IrAu<sub>5</sub> (Cmmm, no. 65) was studied in r2SCAN, where its density of states N(E) averaged over approximately E<sub>F</sub> ± 0.2 eV equals 0.591 states/eV per atom.
Within AM05, WHfO<sub>4</sub> (P4/nbm, no. 125) (remark: doubtful: a missing or small moment may come from starting with too little spin, or none) is found to have a density of states N(E) averaged over approximately E<sub>F</sub> ± 0.4 eV of 0.609 states/eV per atom.
Within PBEsol, Na2NiS2 (Ibam) (remark: not the ground state) is found to have a cell volume per atom of 19.1 A^3/atom.
HfSe2 (R-3m) was studied in sX-LDA, where its theoretical min. direct gap equals 1.762 eV. Measurements on HfSe2 (1T, P-3m1) find a smallest direct gap of 2.02 eV (reflectivity).
Sr3Cu2Fe2O5S2 (I4/mmm) (+1% biaxial strain in the (001) plane) was studied in PBEsol, where its cell volume per atom equals 13.9 A^3/atom.
gamma-lead tetragermanate was studied in GW (G₀W₀@HSE06), where its theoretical VBM–CBM gap equals 6.10 eV.
Within r2SCAN, MnFe<sub>2</sub>Pt<sub>2</sub>Co (P4/mmm, no. 123) is found to have a theoretical density of 12.65 g/cm3, a mean NN distance of 2.568 Å, a unit cell dimension a of 2.831 Å, a unit-cell parameter c of 10.08 Å and an average nearest-neighbor distance at the 12-coordinate Co site of 2.586 Å.
C<sub>17</sub>H<sub>22</sub>B<sub>10</sub> (P-1, no. 2) was studied in TASK, where its theoretical VBM–CBM gap equals 2.45 eV.
Na3AlF6 (I4/mmm) was studied in LDA, where its theoretical VBM–CBM gap equals 5.18 eV.
Within r2SCAN, Rb<sub>3</sub>SbF<sub>6</sub> (R3, no. 146) (remark: doubtful) is found to have a m<sub>e</sub>* of 2.05 m_e.
UIrAl (P-62m) was studied in PBEsol+SOC, where its density of states N(E) averaged over approximately E<sub>F</sub> ± 0.2 eV equals 1.647 states/eV per atom, its maximum atom-resolved spin moment equals 1.213 μ_B and its maximum absolute local orbital moment equals 1.442 μ_B. Measurements on UIrAl (P-62m) find an ordered moment of 0.93 μB (for U, neutron diffraction).
Mn<sub>2</sub>CoS<sub>2</sub>O<sub>4</sub> (Cm, no. 8) (+0.8% axial strain in the [010] direction) was studied in HISS (remark: doubtful: the k-mesh, or the interpolation on it, may be too coarse), where its magnetic moment per atom equals 0.70 μB per atom.